At the hybrid DFT (HSE06) level, BiTeI (space group P3m1) (on the r2SCAN+rVV10 structure) shows a calculated direct band gap of 1.73 eV. As measured, BiTeI (P-3m1) has a band gap of 0.38 eV.
At the DFT (PBEsol) level, cubic CdTe shows an effective isotropic shear modulus μ of 14.1 GPa, an isotropic Young's modulus of 38.1 GPa, an orientation-averaged Poisson's ratio of 0.346, an elastic modulus C$_{11}$ of 52.7 GPa, an elastic modulus C$_{12}$ of 35.6 GPa and an elastic modulus C$_{13}$ of 35.6 GPa. Experimentally, CdTe (F-43m) has a shear modulus of 14.2 GPa, a Young's modulus of 36.5 GPa, a Poisson's ratio of 0.4, a C11 of 53.8 GPa (zinc blende, 298 K) and a C12 of 38.4 GPa (zincblende, 77 K).
According to HSE06, corrected for spin-orbit coupling, CsDyZnTe$_{3}$ (space group Cmcm) (remark: 4f levels left out) has a calculated direct band gap of 1.91 eV. In the lab, it shows a band gap of 2.12 eV (approximate value).
According to optB86b-vdW, Ni$_{3}$TeO$_{6}$ (space group R3) has a sound velocity, longitudinal of 6.59 km s⁻¹, a transverse sound velocity of 3.40 km s⁻¹ and a Θ$_{D}$ of 518 K.
At the SCAN level, rock salt YbTe shows a K$_{0}$ of 41 GPa. Measurements on it find a bulk modulus of 46 GPa.
At the hybrid DFT (HSE06) level, KPb$_{2}$Cl$_{5}$ (space group P2$_{1}$/c) (remark: it relaxed far from the starting structure) shows a calculated direct band gap of 4.78 eV. In experiments on it, the band gap is 4.79 eV (monoclinic).
At the LC-ωPBE level, LiBaB$_{9}$O$_{15}$ (space group R$\bar{3}$c) (on the r2SCAN structure) shows a calculated energy gap of 13.05 eV.
At the G0W0@HSE06 level, bismuth zinc oxyborate (Bi2ZnB2O7) (space group Pba2) (at the r2SCAN geometry) shows a calculated energy gap of 4.70 eV. In the lab, Bi2ZnB2O7 (phase not stated) shows a band gap of 3.03 eV.
At the PBE+D3 level, defect chalcopyrite HgGa$_{2}$Se$_{4}$ (space group I$\bar{4}$) shows a lattice constant a of 5.739 Å and a length of lattice vector c of 10.850 Å. When it is measured, a = 5.703 Å (tetragonal).
According to revTPSS, PrNi5 (space group P6/mmm) has a cell volume per atom of 13.5 Å³ per atom. Experimentally, PrNi5 (P6/mmm) has a volume of 14.17 Å³/atom (diffraction).
According to HSEsol, A15 Zr3Au (space group Pm-3n) has a cell volume per atom of 20.3 Å³ per atom. Experimentally, it has a volume of 20.64 Å³/atom (diffraction).
At the B3LYP level, hcp Tm shows a K$_{0}$ of 44 GPa. When it is measured, the bulk modulus is 44.5 GPa (CRC handbook value).
According to PBE0, columbite CoNb$_{2}$O$_{6}$ has a total (electronic + ionic) dielectric constant of 24.0. In experiments on it, the static permittivity is 18.4 (298 K, component 11, at 5-500 kHz).
According to r²SCAN0, K$_{2}$ZnSn$_{2}$Se$_{6}$ (space group P4/ncc) has a calculated direct band gap of 3.61 eV.
At the LAK level, Cs$_{2}$ZnGe$_{3}$S$_{8}$ (space group P2$_{1}$/c) (remark: it relaxed far from the starting structure) shows a lattice constant a of 7.371 Å, a b lattice parameter of 17.236 Å, a length of lattice vector c of 15.566 Å and a β of 125.00 deg.
According to DFT (r2SCAN), Tl$_{3}$TaS$_{4}$ (space group I$\bar{4}$3m) has an E$_{form}$ of -0.82 eV/atom.